Simulation summary

Q: What does r²SCAN give for Tl2MoCl6 [No. 225]?
A: The net spin moment is 0.22 Bohr magnetons per atom.

Task: estimate the optPBE-vdW result for ordered ScAgAl0.75Ga0.25 [No. 44].
Answer: formation energy -0.40 eV per atom

Task: estimate the PBEsol+DMFT result for orthorhombic FeS2 (at 4 GPa).
Answer: largest screened d-shell local moment in the paramagnetic phase 0.000 μ_B and largest unscreened (instantaneous) d-shell local moment 1.411 μ_B

Task: estimate the r²SCAN result for TaIrAl [No. 74].
Answer: V/N 15.3 Å3/atom

Task: estimate the r²SCAN+D3(BJ) result for ordered Sr0.5Ca0.5Bi2O4 [No. 8] (+2.4% biaxial strain in the (100) plane).
Answer: V/N 18.0 Å3/atom

Task: estimate the PET-OMAD-S (machine-learned potential) result for Pd2Cu2InSn [No. 107].
Answer: V/N 16.3 Å3/atom

Q: What does PET-OMat-S (machine-learned potential) give for Cu4SnGeS6 [Cm] (remark: without LO-TO splitting)?
A: The highest-frequency Γ mode without LO–TO splitting is 355 cm^-1.

Task: estimate the r²SCAN result for KNaZn2Sb2 [P-3m1].
Answer: formation energy -0.47 eV per atom

Task: estimate the GGA-PBEsol result for MgZn2Se2Te [No. 8].
Answer: V/N 25.5 Å3/atom

Q: What does GGA-PBEsol give for Al2CS [P-4m2]?
A: The V/N is 15.2 Å3/atom.

Task: estimate the r²SCAN result for Al6BAs7 [No. 160].
Answer: unit cell dimension a 3.936 Å, unit cell dimension c 67.79 Å, density 3.818 g/cm³ and mean nearest-neighbour distance 2.374 Å

Q: What does LDA give for TiPd6In [No. 123] (remark: doubtful: it includes the strain energy of another functional's geometry)?
A: The formation energy is -0.59 eV per atom.

Task: estimate the M05-2X result for CdP2 [Pna21] (+2.4% biaxial strain in the (001) plane, other dimensions held).
Answer: computed E_gap 3.94 eV
When unstrained CdP2 (P43212) is measured, the band gap is 2.06 eV (single crystal, 300 K).

Task: estimate the r²SCAN result for Y2TeSeF2 [No. 12] (-0.5% biaxial strain in the (010) plane).
Answer: V/N 22.7 Å3/atom

Q: What does SOGGA11 give for SrAgZn2Ga [Imm2]?
A: The formation energy is -0.30 eV per atom.

Q: What does GGA-PBEsol give for Sc2SiGeO7 [No. 8] (-2.25% biaxial strain in the (001) plane)?
A: The ε(0) is 11.3.

Q: What does HSE give for Ti2CuAg3 [P-6m2] (-1.5% biaxial strain in the (11-20) plane)?
A: The V/N is 15.9 Å3/atom.

Q: What does r²SCAN give for YPt2Al [No. 194]?
A: The density of states N(E) averaged over approximately EF ± 0.2 eV is 0.493 states/eV per atom.

Task: estimate the GGA-PBEsol result for Cd3AsClI2 [Pm].
Answer: incompressibility 20 GPa

Q: What does HSE give for Pd9CdIn2 [P-3m1]?
A: The lowest optical-branch frequency at the BZ center (negative for an imaginary mode) is 65.22 cm^-1.

Task: estimate the HLE17 result for Ba2Ca4HfO8 [No. 139].
Answer: CBM effective mass 0.85 m₀

Q: What does r²SCAN give for Rb2KPdF6 [I4/m]?
A: The density of states N(E) averaged over approximately EF ± 0.4 eV is 0.286 states/eV per atom.

Q: What does HSE give for D022 VNi3 (+1.6% uniaxial strain along [001], other dimensions held)?
A: The computed E_gap is 0.00 eV.

Q: What does AM05 give for SrMoF6 [No. 149]?
A: The formation energy is -3.13 eV per atom.

Task: estimate the GGA-PBEsol result for BaAg2SiTe4 [No. 23].
Answer: lowest optical-branch frequency at the BZ center (negative for an imaginary mode) 12.99 cm^-1

Task: estimate the MACE-MPA-0 (machine-learned potential) result for VNb2C2 [Immm].
Answer: lowest optical-branch frequency at the BZ center (negative for an imaginary mode) 178.7 cm^-1

Q: What does MACE-MPA-0+D3(BJ) (machine-learned potential) give for Y2SSeH2 [P-3m1]?
A: The formation energy is -1.64 eV per atom.

Q: What does SCAN+rVV10 give for LaTi2Ir3 [No. 123]?
A: The V/N is 16.7 Å3/atom.

Task: estimate the B3LYP result for La2Ba2S3OCl2 [No. 6].
Answer: computed E_gap 3.62 eV

Task: estimate the r²SCAN+SOC result for Rb4AuICl2 [No. 10] (remark: doubtful).
Answer: harmonic average of the effective mass of holes over crystal directions 2.366 m₀

Task: estimate the r²SCAN result for Mg3S2Se [No. 71].
Answer: incompressibility 76 GPa

Task: estimate the r²SCAN result for Ca3Bi2 [No. 164] (remark: doubtful: it relaxed to a cell whose proportions differ from the given one's by over 8%).
Answer: formation energy -1.03 eV per atom
When it is measured, the formation enthalpy is -448 kJ/mol (La2O3 type (D5_2), 298 K).